{"formula": "tetragonal tantalum germanide (Ta5Ge3)", "sg": "I4/mcm", "xc": "r²SCAN", "direction-averaged coefficient of linear thermal expansion (CLTE) at 300 K [10⁻⁶/K]": 7.6, "mean coefficient of linear thermal expansion from 300 to 1000 K [10⁻⁶/K]": 7.9, "fully quasi-harmonic thermal expansion coefficient at 300 K [10⁻⁶/K]": 7.9, "mode-averaged Grüneisen parameter ⟨γ⟩ at T = 300 K": 1.95, "thermal pressure coefficient γV at 300 K [MPa/K]": 4.7, "zero-point volume expansion [% of volume]": 0.26}
{"formula": "monoclinic yttrium aluminum silicide (Y2Al3Si2)", "sg": "C2/m", "xc": "r²SCAN", "direction-averaged coefficient of linear thermal expansion (CLTE) at 300 K [10⁻⁶/K]": 12.2, "mean coefficient of linear thermal expansion from 300 to 1000 K [10⁻⁶/K]": 13.1, "fully quasi-harmonic thermal expansion coefficient at 300 K [10⁻⁶/K]": 12.9, "mode-averaged Grüneisen parameter ⟨γ⟩ at T = 300 K": 1.65, "thermal pressure coefficient γV at 300 K [MPa/K]": 3.3, "zero-point volume expansion [% of volume]": 0.63}
{"formula": "orthorhombic lanthanum indate", "sg": "Pnma", "xc": "r²SCAN", "direction-averaged coefficient of linear thermal expansion (CLTE) at 300 K [10⁻⁶/K]": 7.8, "mean coefficient of linear thermal expansion from 300 to 1000 K [10⁻⁶/K]": 8.9, "fully quasi-harmonic thermal expansion coefficient at 300 K [10⁻⁶/K]": 8.1, "mode-averaged Grüneisen parameter ⟨γ⟩ at T = 300 K": 1.47, "thermal pressure coefficient γV at 300 K [MPa/K]": 3.6, "zero-point volume expansion [% of volume]": 0.60, "measured": "linear thermal expansion coefficient = 8.4 10⁻⁶/K (polycrystal, 300 to 1100 K, quartz dilatometer)"}
{"formula": "cubic Zn4Te3Se", "sg": "P-43m", "xc": "r2SCAN+rVV10", "direction-averaged coefficient of linear thermal expansion (CLTE) at 300 K [10⁻⁶/K]": 8.3, "mean coefficient of linear thermal expansion from 300 to 1000 K [10⁻⁶/K]": 8.7, "fully quasi-harmonic thermal expansion coefficient at 300 K [10⁻⁶/K]": 8.7, "mode-averaged Grüneisen parameter ⟨γ⟩ at T = 300 K": 0.92, "thermal pressure coefficient γV at 300 K [MPa/K]": 1.4, "zero-point volume expansion [% of volume]": 0.37}
{"formula": "orthorhombic dimolybdenum carbide", "xc": "r²SCAN", "direction-averaged coefficient of linear thermal expansion (CLTE) at 300 K [10⁻⁶/K]": 5.2, "mean coefficient of linear thermal expansion from 300 to 1000 K [10⁻⁶/K]": 6.1, "fully quasi-harmonic thermal expansion coefficient at 300 K [10⁻⁶/K]": 5.3, "electronic contribution to the thermal expansion coefficient [10⁻⁶/K]": 0.1, "mode-averaged Grüneisen parameter ⟨γ⟩ at T = 300 K": 1.76, "thermal pressure coefficient γV at 300 K [MPa/K]": 4.7, "measured": "linear thermal expansion coefficient = 7.8 10⁻⁶/K (β, orthorhombic)"}
{"formula": "monoclinic silver bismuth cadmium oxide (Ag3BiCd2O6)", "sg": "C2/m", "xc": "r²SCAN", "direction-averaged coefficient of linear thermal expansion (CLTE) at 300 K [10⁻⁶/K]": 6.9, "mean coefficient of linear thermal expansion from 300 to 1000 K [10⁻⁶/K]": 8.2, "fully quasi-harmonic thermal expansion coefficient at 300 K [10⁻⁶/K]": 7.1, "mode-averaged Grüneisen parameter ⟨γ⟩ at T = 300 K": 0.88, "thermal pressure coefficient γV at 300 K [MPa/K]": 2.0, "zero-point volume expansion [% of volume]": 0.63}
{"formula": "NiAs-type titanium monoantimonide", "sg": "P63/mmc", "xc": "r²SCAN", "direction-averaged coefficient of linear thermal expansion (CLTE) at 300 K [10⁻⁶/K]": 9.0, "mean coefficient of linear thermal expansion from 300 to 1000 K [10⁻⁶/K]": 9.6, "fully quasi-harmonic thermal expansion coefficient at 300 K [10⁻⁶/K]": 9.4, "electronic contribution to the thermal expansion coefficient [10⁻⁶/K]": 0.1, "mode-averaged Grüneisen parameter ⟨γ⟩ at T = 300 K": 1.36, "thermal pressure coefficient γV at 300 K [MPa/K]": 2.5}
{"formula": "cubic Ga8As7P", "sg": "F-43m", "xc": "r²SCAN", "direction-averaged coefficient of linear thermal expansion (CLTE) at 300 K [10⁻⁶/K]": 6.4, "mean coefficient of linear thermal expansion from 300 to 1000 K [10⁻⁶/K]": 7.0, "fully quasi-harmonic thermal expansion coefficient at 300 K [10⁻⁶/K]": 6.6, "mode-averaged Grüneisen parameter ⟨γ⟩ at T = 300 K": 0.83, "thermal pressure coefficient γV at 300 K [MPa/K]": 1.4, "zero-point volume expansion [% of volume]": 0.39}
{"formula": "beta-MoSi2", "sg": "P6222", "xc": "r²SCAN", "direction-averaged coefficient of linear thermal expansion (CLTE) at 300 K [10⁻⁶/K]": 7.2, "mean coefficient of linear thermal expansion from 300 to 1000 K [10⁻⁶/K]": 8.1, "fully quasi-harmonic thermal expansion coefficient at 300 K [10⁻⁶/K]": 7.4, "mode-averaged Grüneisen parameter ⟨γ⟩ at T = 300 K": 1.78, "thermal pressure coefficient γV at 300 K [MPa/K]": 4.7, "zero-point volume expansion [% of volume]": 0.52, "measured": "MoSi2 (tetragonal, I4/mmm): linear thermal expansion coefficient = 8.5 10⁻⁶/K (298 to 1273 K)"}
{"formula": "MAB phase Mn2AlB2", "sg": "Cmmm", "xc": "r²SCAN", "direction-averaged coefficient of linear thermal expansion (CLTE) at 300 K [10⁻⁶/K]": 12.2, "fully quasi-harmonic thermal expansion coefficient at 300 K [10⁻⁶/K]": 12.9, "electronic contribution to the thermal expansion coefficient [10⁻⁶/K]": -0.1, "mode-averaged Grüneisen parameter ⟨γ⟩ at T = 300 K": 1.42, "thermal pressure coefficient γV at 300 K [MPa/K]": 4.6, "zero-point volume expansion [% of volume]": 1.11}
{"formula": "cubic Ba2ZnTeO6", "sg": "Fm-3m", "xc": "r²SCAN", "direction-averaged coefficient of linear thermal expansion (CLTE) at 300 K [10⁻⁶/K]": 13.0, "mean coefficient of linear thermal expansion from 300 to 1000 K [10⁻⁶/K]": 14.3, "fully quasi-harmonic thermal expansion coefficient at 300 K [10⁻⁶/K]": 14.2, "mode-averaged Grüneisen parameter ⟨γ⟩ at T = 300 K": 2.01, "thermal pressure coefficient γV at 300 K [MPa/K]": 5.0, "zero-point volume expansion [% of volume]": 0.77}
{"formula": "orthorhombic HfZrO4 (HZO)", "sg": "Cmmm", "xc": "r²SCAN", "direction-averaged coefficient of linear thermal expansion (CLTE) at 300 K [10⁻⁶/K]": 3.2, "mean coefficient of linear thermal expansion from 300 to 1000 K [10⁻⁶/K]": 4.3, "fully quasi-harmonic thermal expansion coefficient at 300 K [10⁻⁶/K]": 3.3, "mode-averaged Grüneisen parameter ⟨γ⟩ at T = 300 K": 0.81, "thermal pressure coefficient γV at 300 K [MPa/K]": 2.0, "zero-point volume expansion [% of volume]": 0.49}
{"formula": "cubic titanium rhodium boride (Ti2Rh6B)", "sg": "Fm-3m", "xc": "r²SCAN", "direction-averaged coefficient of linear thermal expansion (CLTE) at 300 K [10⁻⁶/K]": 8.3, "mean coefficient of linear thermal expansion from 300 to 1000 K [10⁻⁶/K]": 9.0, "fully quasi-harmonic thermal expansion coefficient at 300 K [10⁻⁶/K]": 8.8, "electronic contribution to the thermal expansion coefficient [10⁻⁶/K]": 0.1, "mode-averaged Grüneisen parameter ⟨γ⟩ at T = 300 K": 2.20, "thermal pressure coefficient γV at 300 K [MPa/K]": 6.1}
{"formula": "beta-SeO2", "sg": "Pmc21", "xc": "r2SCAN+rVV10", "direction-averaged coefficient of linear thermal expansion (CLTE) at 300 K [10⁻⁶/K]": 29.0, "mode-averaged Grüneisen parameter ⟨γ⟩ at T = 300 K": 0.98, "thermal pressure coefficient γV at 300 K [MPa/K]": 2.2, "zero-point volume expansion [% of volume]": 1.06, "V(300 K) [Å3/atom]": 14.35, "ρ(300 K) [g cm⁻³]": 4.28, "measured": "SeO2 (P42/mbc): volume = 14.75 Å³/atom (286 K, diffraction); SeO2 (downeyite, P42/mbc): density = 4.161 g/cm³ (X-ray)"}
{"formula": "monoclinic magnesium zinc oxide (MgZn7O8)", "sg": "Cm", "xc": "r²SCAN", "direction-averaged coefficient of linear thermal expansion (CLTE) at 300 K [10⁻⁶/K]": 4.0, "mean coefficient of linear thermal expansion from 300 to 1000 K [10⁻⁶/K]": 5.6, "fully quasi-harmonic thermal expansion coefficient at 300 K [10⁻⁶/K]": 4.1, "mode-averaged Grüneisen parameter ⟨γ⟩ at T = 300 K": 0.63, "thermal pressure coefficient γV at 300 K [MPa/K]": 1.7, "zero-point volume expansion [% of volume]": 0.73}
{"formula": "cubic Cr (chromium)", "sg": "Im-3m", "xc": "r²SCAN", "direction-averaged coefficient of linear thermal expansion (CLTE) at 300 K [10⁻⁶/K]": 12.2, "mean coefficient of linear thermal expansion from 300 to 1000 K [10⁻⁶/K]": 13.1, "fully quasi-harmonic thermal expansion coefficient at 300 K [10⁻⁶/K]": 12.9, "electronic contribution to the thermal expansion coefficient [10⁻⁶/K]": -0.1, "mode-averaged Grüneisen parameter ⟨γ⟩ at T = 300 K": 1.31, "thermal pressure coefficient γV at 300 K [MPa/K]": 3.7, "measured": "linear thermal expansion coefficient = 6.2 10⁻⁶/K (273 to 373 K), Grüneisen parameter = 1.3"}
{"formula": "trigonal PdTe2 (palladium ditelluride)", "sg": "P-3m1", "xc": "r2SCAN+rVV10", "direction-averaged coefficient of linear thermal expansion (CLTE) at 300 K [10⁻⁶/K]": 12.8, "fully quasi-harmonic thermal expansion coefficient at 300 K [10⁻⁶/K]": 14.5, "electronic contribution to the thermal expansion coefficient [10⁻⁶/K]": 0.1, "mode-averaged Grüneisen parameter ⟨γ⟩ at T = 300 K": 1.38, "thermal pressure coefficient γV at 300 K [MPa/K]": 2.3, "zero-point volume expansion [% of volume]": 0.28, "measured": "linear thermal expansion coefficient = 12 10⁻⁶/K (Cd(OH)2 (C6) type, along a, 293 to 847 K, high-temperature X-ray diffraction)"}
{"formula": "half-Heusler YNiSb", "xc": "r²SCAN", "direction-averaged coefficient of linear thermal expansion (CLTE) at 300 K [10⁻⁶/K]": 11.1, "mean coefficient of linear thermal expansion from 300 to 1000 K [10⁻⁶/K]": 11.5, "fully quasi-harmonic thermal expansion coefficient at 300 K [10⁻⁶/K]": 11.8, "mode-averaged Grüneisen parameter ⟨γ⟩ at T = 300 K": 1.73, "thermal pressure coefficient γV at 300 K [MPa/K]": 3.2, "zero-point volume expansion [% of volume]": 0.39}
{"formula": "cubic magnesium nickel phosphide (Mg3Ni20P6)", "sg": "Fm-3m", "xc": "r²SCAN", "direction-averaged coefficient of linear thermal expansion (CLTE) at 300 K [10⁻⁶/K]": 11.3, "mean coefficient of linear thermal expansion from 300 to 1000 K [10⁻⁶/K]": 12.4, "fully quasi-harmonic thermal expansion coefficient at 300 K [10⁻⁶/K]": 12.0, "electronic contribution to the thermal expansion coefficient [10⁻⁶/K]": 0.2, "mode-averaged Grüneisen parameter ⟨γ⟩ at T = 300 K": 1.92, "thermal pressure coefficient γV at 300 K [MPa/K]": 6.2}
{"formula": "Co7Ir", "sg": "Fm-3m", "xc": "r²SCAN", "direction-averaged coefficient of linear thermal expansion (CLTE) at 300 K [10⁻⁶/K]": 7.8, "mean coefficient of linear thermal expansion from 300 to 1000 K [10⁻⁶/K]": 8.0, "fully quasi-harmonic thermal expansion coefficient at 300 K [10⁻⁶/K]": 8.0, "electronic contribution to the thermal expansion coefficient [10⁻⁶/K]": -0.2, "mode-averaged Grüneisen parameter ⟨γ⟩ at T = 300 K": 1.42, "thermal pressure coefficient γV at 300 K [MPa/K]": 4.9}
{"formula": "Nb7B6C3", "sg": "Cmmm", "xc": "r²SCAN", "direction-averaged coefficient of linear thermal expansion (CLTE) at 300 K [10⁻⁶/K]": 5.7, "mean coefficient of linear thermal expansion from 300 to 1000 K [10⁻⁶/K]": 7.1, "fully quasi-harmonic thermal expansion coefficient at 300 K [10⁻⁶/K]": 5.9, "mode-averaged Grüneisen parameter ⟨γ⟩ at T = 300 K": 1.78, "thermal pressure coefficient γV at 300 K [MPa/K]": 4.9, "zero-point volume expansion [% of volume]": 0.66}
{"formula": "orthorhombic FeB (iron monoboride)", "sg": "Cmcm", "xc": "r²SCAN", "direction-averaged coefficient of linear thermal expansion (CLTE) at 300 K [10⁻⁶/K]": 7.3, "mean coefficient of linear thermal expansion from 300 to 1000 K [10⁻⁶/K]": 9.0, "fully quasi-harmonic thermal expansion coefficient at 300 K [10⁻⁶/K]": 7.5, "mode-averaged Grüneisen parameter ⟨γ⟩ at T = 300 K": 1.44, "thermal pressure coefficient γV at 300 K [MPa/K]": 5.4, "zero-point volume expansion [% of volume]": 0.84, "measured": "FeB (Pnma): linear thermal expansion coefficient = 9.5 10⁻⁶/K (approximate, up to about 100 C)"}
{"formula": "Hf2S", "sg": "P63/mmc", "xc": "r²SCAN", "direction-averaged coefficient of linear thermal expansion (CLTE) at 300 K [10⁻⁶/K]": 6.8, "mean coefficient of linear thermal expansion from 300 to 1000 K [10⁻⁶/K]": 7.2, "fully quasi-harmonic thermal expansion coefficient at 300 K [10⁻⁶/K]": 7.0, "mode-averaged Grüneisen parameter ⟨γ⟩ at T = 300 K": 1.38, "thermal pressure coefficient γV at 300 K [MPa/K]": 2.8, "zero-point volume expansion [% of volume]": 0.30}
{"formula": "orthorhombic Cu2GeS3 (copper germanium sulfide)", "sg": "Imm2", "xc": "r²SCAN", "direction-averaged coefficient of linear thermal expansion (CLTE) at 300 K [10⁻⁶/K]": 11.7, "mean coefficient of linear thermal expansion from 300 to 1000 K [10⁻⁶/K]": 12.9, "fully quasi-harmonic thermal expansion coefficient at 300 K [10⁻⁶/K]": 12.4, "electronic contribution to the thermal expansion coefficient [10⁻⁶/K]": 0.1, "mode-averaged Grüneisen parameter ⟨γ⟩ at T = 300 K": 1.36, "thermal pressure coefficient γV at 300 K [MPa/K]": 2.8, "measured": "Cu2GeS3 (high-temperature, F-43m): linear thermal expansion coefficient = 7.2 10⁻⁶/K (300 K)"}